| crystal | space group | case | experiment | functional | remark | result |
|---|---|---|---|---|---|---|
| MgHgZn3Te5 | R3m | - | - | DFT-PBE | - | orientationally averaged effective hole mass (harmonic average) 0.160 m_e |
| BaCa2S3 | P-3m1 | - | - | RPBE | - | orientationally averaged effective hole mass (harmonic average) 0.488 m_e |
| ZrTi3O8 | P-4m2 | - | - | DFT (r2SCAN) | doubtful | orientationally averaged effective hole mass (harmonic average) 2.232 m_e |
| 2H-WSe2 | - | (0001) plane strained biaxially by -2% | WSe2 (monolayer, P63/mmc): hole mass 0.45 m_e (monolayer, temperature dependence of Shubnikov-de Haas oscillation amplitude) | PBE+D3(BJ) | doubtful | orientationally averaged effective hole mass (harmonic average) 0.960 m_e |
| InBGaAl2N5 | R3m | - | - | DFT (r2SCAN) | - | orientationally averaged effective hole mass (harmonic average) 0.696 m_e |
| MnI2 | - | nanosheet | - | MS2 | - | orientationally averaged effective hole mass (harmonic average) 0.590 m_e; largest local spin magnetic moment μ_spin 4.423 μB |
| InGaN2 | P3m1 | - | - | DFT (LDA) | - | orientationally averaged effective hole mass (harmonic average) 0.199 m_e |
| ScGa2AlO6 | Cm | - | - | DFT-PBE | doubtful | orientationally averaged effective hole mass (harmonic average) 3.203 m_e |
| MgCdZnO3 | P3m1 | +2% biaxial strain in the (11-20) plane, other dimensions held | - | DFT-PBEsol | - | orientationally averaged effective hole mass (harmonic average) 1.087 m_e; ΔE vs. the undeformed cell 9.000 meV atom⁻¹; half-trace of the in-plane stress tensor (compression negative) 6.785 GPa |
| MgAg2SiSe4 | I-4 | - | - | MS2 | doubtful | orientationally averaged effective hole mass (harmonic average) 1.084 m_e |
| La2ScAlO6 | P-6m2 | - | - | AM05 | - | orientationally averaged effective hole mass (harmonic average) 2.304 m_e |
| RbY2CuS4 | Cmcm | - | - | r²SCAN+rVV10 | - | orientationally averaged effective hole mass (harmonic average) 0.746 m_e |